At the MGGAC level, O2Se in P2_12_12_1, no. 19 shows a theoretical smallest direct gap of 4.281 eV.
According to GW (G0W0 from PBEsol), GeSi5 in P-3m1 (+2% uniaxial strain along [0001]) has a theoretical smallest direct gap of 1.748 eV.
At the r²SCAN level, CdLi4N2 in C2/m, no. 12 ((0001) plane strained biaxially by -1.2%) shows a theoretical smallest direct gap of 1.654 eV.
At the mTASK level, C4H4S2 in P2_1, no. 4 shows a theoretical smallest direct gap of 2.680 eV.
According to HSE03, Mo2O8PbTl2 in R-3m, no. 166 has a theoretical smallest direct gap of 4.105 eV.
At the HSE level, Cd2Cs2KMg2RbSb4 in Fmm2, no. 42 (+1.2% uniaxial deformation along [100]) shows a theoretical smallest direct gap of 0.845 eV, a hole mass (harmonic mean over directions) of 0.395 m_e, an energy relative to the unstrained cell of 0.681 meV/atom and a uniaxial stress, positive in tension of 0.507 GPa.
According to GGA-PBEsol, MgLi2SiTe4 in I-42m has a theoretical smallest direct gap of 1.485 eV.
According to HSE, Ba2BiKO5 in Immm, no. 71 ((010) plane strained biaxially by -0.5%) has a theoretical smallest direct gap of 3.158 eV, an energy relative to the unstrained cell of 0.519 meV/atom and a mean in-plane stress, positive in tension of -0.890 GPa.
At the r²SCANh level, Al6AsP3Sb2 in P3m1, no. 156 shows a theoretical smallest direct gap of 1.479 eV.
According to HSE06+D3, C6H4F8N2O6 in P-1, no. 2 (-1.5% uniaxial deformation along [100]) has a theoretical smallest direct gap of 6.447 eV.
According to DD-PBE0, tetragonal S2Si in I-42d, no. 122 (at 1.5 GPa) has a theoretical smallest direct gap of 4.506 eV.
According to LDA (VWN), NaBaTiBiO6 in F-43m (+1% biaxial strain in the (001) plane) has a theoretical smallest direct gap of 0.822 eV.
According to HSE, Ag2CdGeS3Te in Cm has a theoretical smallest direct gap of 1.227 eV.
According to HSE, Ga6InP4Sb3 in Cm, no. 8 has a theoretical smallest direct gap of 0.743 eV.
At the evGW0@PBEsol level, AgAs2CuO4 in P1, no. 1 shows a theoretical smallest direct gap of 3.836 eV.
At the PBEsol0 level, hexagonal O3Y2 in P-3m1, no. 164 (-3.6% [1-100] uniaxial strain, lateral dimensions fixed) shows a theoretical smallest direct gap of 6.861 eV. Experiment gives unstrained O3Y2 (Ia-3) a band gap of 5.6 eV (approximate value).
At the GGA-PBEsol level, CN in Pnnm, no. 58 (at 16 GPa) shows a theoretical smallest direct gap of 4.728 eV.
According to BEEF-vdW, Ga7AlSe5S3 in P3m1 (+6.75% shear strain between [1-100] and [11-20]) has a theoretical smallest direct gap of 1.383 eV.
According to r²SCAN, CuIn2LiSe4 in I-42m, no. 121 has a theoretical smallest direct gap of 0.647 eV. Measurements on CuIn2LiSe4 (alloy, I-42d) find a band gap of 1.5 eV.
At the HSE level, C2Ga4SSe in I-4, no. 82 shows a theoretical smallest direct gap of 2.248 eV and a hole mass (harmonic mean over directions) of 0.315 m_e.
At the HSE level, LuO9Ta3 in Pnma, no. 62 shows a theoretical smallest direct gap of 4.282 eV.
At the TPSSh level, Co8P8Se3Te5 in P1, no. 1 (-3% equibiaxial strain in (001), other strain components zero) shows a theoretical smallest direct gap of 1.173 eV.
According to HSE06+D3, C6F15P in R-3 has a theoretical smallest direct gap of 6.420 eV.
At the ωB97X level, C6H10O6 in C2, no. 5 shows a theoretical smallest direct gap of 11.62 eV.